Calculated properties

Task: estimate the vdW-DF-C09 result for rhombohedral ScIn2AlO6 in R3, no. 146.
Answer: ΔHf -2.61 eV atom⁻¹

Q: What does PBEsol give for tetragonal CsGeBrI2 in P4/mmm, no. 123 (on the lattice of CsGeClI2)?
A: The bulk modulus B0 is 28 GPa.

Task: estimate the PBE result for lonsdaleite elemental silicon.
Answer: stiffness matrix element C33 207.5 GPa, stiffness matrix element C44 51.35 GPa, νH 0.207, Vickers hardness (empirical model) 9.673 GPa, longitudinal sound speed in the polycrystalline material 8.706 km/s and vt (polycrystal) 5.293 km/s
In the lab, Si (Fd-3m) shows a longitudinal speed of sound of 8.4 km/s (298 K) and a transverse speed of sound of 5.34 km/s. In the lab, Si (cubic, Fd-3m) shows a Knoop hardness of 1150 kgf/mm² (298 K). In the lab, Si (diamond cubic, Fd-3m) shows a Poisson's ratio of 0.28 (300 K, (100) orientation).

Q: What does PBEsol give for monoclinic ordered Mg0.5Cd0.25Zn0.25O in Pm, no. 6 (-1% biaxial strain in the (001) plane) (remark: doubtful)?
A: The ε(0) is 8.1.

Task: estimate the PBEsol result for hexagonal close-packed yttrium (+0.75% uniaxial strain along [11-20]).
Answer: lowest zone-centre optic mode frequency (negative when imaginary) 90.63 1/cm

Q: What does HSE06@PBE give for rhombohedral SrSnO2 in R3m, no. 160?
A: The computed bandgap energy is 2.62 eV.

Q: What does PBEsol give for α-cristobalite silicon(IV) oxide (+3.6% biaxial strain in the (001) plane, other dimensions held) (remark: without LO-TO splitting)?
A: The top zone-centre optical mode is 1195 1/cm.
Experiment gives unstrained SiO2 (P41212) a highest zone-centre phonon of 1196 cm⁻¹ (powder, infrared spectroscopy).

Q: What does r2SCAN give for Ti2RuSeS2 in C2?
A: The near-Fermi-level density of states (DOS, window half-width ≈ 0.4 eV) is 0.666 states/eV per atom.